First-principles data

At the PET-OMAD-S (machine-learned potential) level, GaAlBi2 in P-4m2 shows a bulk modulus K of 42 GPa. At the DFT-HSE06 level, Ge5Si3 in P3m1 (remark: doubtful: the step to a band edge, which was taken from another method's bands, may not hold here) shows a computed E_g (direct) of 0.959 eV. According to DFT-PBE, an isolated sheet of O2Pt has a conduction band minimum below the vacuum level of 5.60 eV. At the LAK level, rhombohedral NiRuSi4 in R-3m, rhombohedral (at 2 GPa) shows a density of states within about 0.2 eV of the Fermi energy of 0.305 states/eV per atom. According to DFT-PBE, NiPtAgAl in P4mm has a lowest ω_opt(Γ) (< 0 if imaginary) of 99.13 cm-1. According to DFT-PBEsol, Tl4Ga4Se6TeS in Amm2 has an orientationally averaged effective hole mass (harmonic average) of 0.700 m₀. According to vdW-DF-cx, tetragonal MgO2Sn in P4mm, tetragonal has a computed VBM–CBM gap of 1.48 eV. According to DFT-r2SCAN, orthorhombic O3PbZr in Pnma, orthorhombic (remark: doubtful: it includes the strain energy of another functional's geometry) has an energy per atom referenced to the Amm2 structure of 2.18 meV/atom. At the PET-OMat-S (machine-learned potential) level, monoclinic ordered Cs0.25K0.75HgSb in P2/m, monoclinic shows a volume per atom of 38.0 Å³ per atom. According to DFT-r2SCAN, trigonal ordered In0.5Al0.5As in P3m1, trigonal has an elastic modulus C33 of 139.5 GPa, an elastic modulus C44 of 28.65 GPa, a ν_VRH of 0.274, a Vickers hardness (empirical model) of 5.291 GPa, a longitudinal wave velocity of the polycrystalline aggregate of 4.875 km s⁻¹ and an isotropic aggregate V_S of 2.719 km s⁻¹. According to MS2, L10 PtZn in P4/mmm (at 3 GPa) has a density of states within about 0.2 eV of the Fermi energy of 0.221 states/eV per atom and an average band velocity magnitude at E_F of 11.55 10⁵ m/s. At the GFN1-xTB (tight binding) level, tetragonal ordered Ge0.25Si0.75 in P-4m2, tetragonal shows a volume per atom of 22.6 Å³ per atom. At the DFT-PBEsol level, monoclinic ordered Ga0.25Al0.75N in C2/m, monoclinic (+1% biaxial strain in the (001) plane) shows a lattice constant a of 10.40 Å, a b-axis lattice constant of 3.336 Å, a c of 10.29 Å, a density of 4.185 g/cm^3, a mean NN distance of 1.907 Å and a shortest Ga–neighbor distance in the first coordination shell of 1.926 Å. At the DFT (LDA) level, GaAgTe2 in P-421m shows a volume per atom of 25.0 Å³ per atom. As measured, GaAgTe2 (I-42d) has a volume of 29.51 Å³/atom (diffraction). According to MACE-MPA-0 (machine-learned potential), HfRu2IrO8 in Pmmm (+3% biaxial strain in the (100) plane) has a volume per atom of 11.9 Å³ per atom. At the DFT-PBEsol level, tetragonal GePdV in P4/nmm, tetragonal shows a volume per atom of 14.6 Å³ per atom. At the DFT-PBEsol level, zinc-blende CSi (+3% uniaxial strain along [110]) shows a static dielectric constant of 10.6. In the lab, unstrained CSi (F-43m) shows a static permittivity of 9.72. According to DFT-r2SCAN, cubic NZr has a density of states within about 0.2 eV of the Fermi energy of 0.323 states/eV per atom and an average band velocity magnitude at E_F of 10.50 10⁵ m/s. According to SevenNet-l3i5 (machine-learned potential), rhombohedral CoNiO2 in R-3m, rhombohedral (-2.4% biaxial strain in the (11-20) plane) (remark: doubtful: it relaxed to a cell whose proportions differ from the given one's by over 8%) has an energy relative to the unstrained structure of 8.054 meV/atom and a mean biaxial stress (tension positive) of -5.556 GPa. According to PET-OMAD-S (machine-learned potential), monoclinic ordered InP0.5As0.5 in Pm, monoclinic (Pm order with 44% unlike pairs) has a ΔE_f of -0.20 eV/atom. According to HSEsol, trigonal ordered GaTe0.25Se0.5S0.25 in P3m1, trigonal has a computed VBM–CBM gap of 1.29 eV. At the DFT-PBEsol level, tetragonal CoHfNiSi2 in I-4m2, tetragonal (+1.2% biaxial strain in the (110) plane) shows a lattice constant a of 3.701 Å, a c of 9.769 Å, a density of 8.745 g/cm^3, a mean NN distance of 2.368 Å, a shortest Si–neighbor distance in the first coordination shell of 2.251 Å and a maximum first-shell bond length around silicon of 2.322 Å. At the SevenNet-0+D3(BJ) (machine-learned potential) level, HfNbO4 in C2/m (remark: without LO-TO splitting) shows an ω_max(Γ) of 793 cm-1. At the DFT-PBE level, Nb6Co11B5 in C2/m shows a lattice constant a of 11.25 Å, a b-axis lattice constant of 7.897 Å, a c of 6.677 Å and a β angle of the conventional unit cell of 120.8 °. According to WC, ThB12 in Fm-3m (+2.4% biaxial strain in the (111) plane) has a density of states within about 0.4 eV of the Fermi energy of 0.138 states/eV per atom. According to DFT-PBEsol, orthorhombic Co5Ru3 in Pmm2, orthorhombic has a density of states within about 0.2 eV of the Fermi energy of 1.144 states/eV per atom, a spin polarization ratio near the Fermi energy of -8.67 % and a highest spin moment of any atom of 1.720 μ_B. According to PET-OMAD-S (machine-learned potential), rhombohedral ordered SnSe0.5Te0.5 in R-3m, rhombohedral has a ΔE_f of -0.37 eV/atom. According to DFT-PBEsol, rock-salt HfC in Fm-3m has a density of states within about 0.2 eV of the Fermi energy of 0.144 states/eV per atom, a Hill-averaged shear modulus G_H of 193.4 GPa, an aggregate Young's modulus Y (VRH) of 463.1 GPa, an elastic modulus C11 of 555.3 GPa, an elastic modulus C12 of 104.3 GPa and an elastic modulus C44 of 174.6 GPa. Experiment gives it a shear modulus of 193 GPa (polycrystal, 298 K, C/Hf 0.967, adjusted to zero porosity), a Young's modulus of 410 GPa (reference value at or below room temperature), a C11 of 500 GPa (B1 NaCl, 298 K), a C12 of 114 GPa (B1 NaCl, 298 K) and a C44 of 180 GPa. According to DFT-PBE, Ag3NbS4 in P-43m has an elastic modulus C44 of 8.35 GPa, a ν_VRH of 0.304, a longitudinal wave velocity of the polycrystalline aggregate of 3.321 km s⁻¹, an isotropic aggregate V_S of 1.762 km s⁻¹ and a Debye temperature from elastic constants of 193.5 K. According to LAK, O2Ti-II in Pbcn, orthorhombic (+0.8% uniaxial strain along [001]) has an orientationally averaged effective hole mass (harmonic average) of 1.096 m₀, an energy relative to the unstrained structure of 0.399 meV/atom and an applied uniaxial stress (σ > 0 for tension) of 2.312 GPa. When unstrained O2Ti (anatase, I41/amd) is measured, the hole mass is 0.8 m_e (298 K). According to DFT-PBE, orthorhombic ordered Zr0.25Ti0.75Si2 in C222, orthorhombic (remark: doubtful: it includes the strain energy of another functional's geometry) has a ΔE_f of -0.53 eV/atom. At the DFT-PBE level, trigonal Co3Ni2Pd5 in P3m1, trigonal (+1.5% uniaxial strain along [11-20]) shows a density of states within about 0.2 eV of the Fermi energy of 1.363 states/eV per atom, a spin polarization ratio near the Fermi energy of -68.05 %, a highest spin moment of any atom of 2.018 μ_B, an energy relative to the unstrained structure of 1.656 meV/atom and an applied uniaxial stress (σ > 0 for tension) of 2.535 GPa.